Compound; Space group; Case; Theory; Remark; Theoretical E_gap [eV]; measured
CoPtSi2; P21; -; WC; -; 0.00; -
Bi1 Cu1 P2 Se6; P-31c, trigonal; -; GLLB-SC; -; 1.78; band gap = 1.2 eV (powder, 295 K, diffuse reflectance)
Al1 As4 In3; Cm, monoclinic; -; HSE06@PBE; -; 0.84; -
Al1 Ga1 N2; P4/mmm, tetragonal; under biaxial strain of +1.6% in the (001) plane; revPBE; -; 1.15; -
Hf1 S1 Se1; P3m1, trigonal; -; LDA; -; 0.31; -
K4Br3Cl; Pm-3m; -; MS2; -; 5.13; -
magnesium silicon nitride (MgSiN2); P3m1, trigonal; under 12 GPa; HSE06@PBE; -; 3.43; MgSiN2 (Pna21) at ambient pressure: band gap = 5.6 eV (X-ray emission and absorption)
barium zirconate (BaZrO3); I4/mcm, tetragonal; -; GGA-PBE; -; 3.26; BaZrO3 (cubic perovskite, Pm-3m): band gap = 5.3 eV
h-tungsten trioxide; P6/mmm, hexagonal; -; PBE0@PBE; -; 2.85; WO3 (P6/mmm): band gap = 2.81 eV (nanostructure, UV-vis diffuse reflectance)
Nb1 O5 Ta1; P1, triclinic; P1 atomic arrangement with 33% mixed pairs; GGA-PBEsol; doubtful: the cell may not be fully relaxed; 1.78; -
N5 Sc4 Y1; I4/mmm, tetragonal; uniaxial strain ∥ [001]: -0.5%; GGA-PBEsol; -; 0.00; -
AlBiO3; R-3; -; HSE06@PBE; -; 4.08; -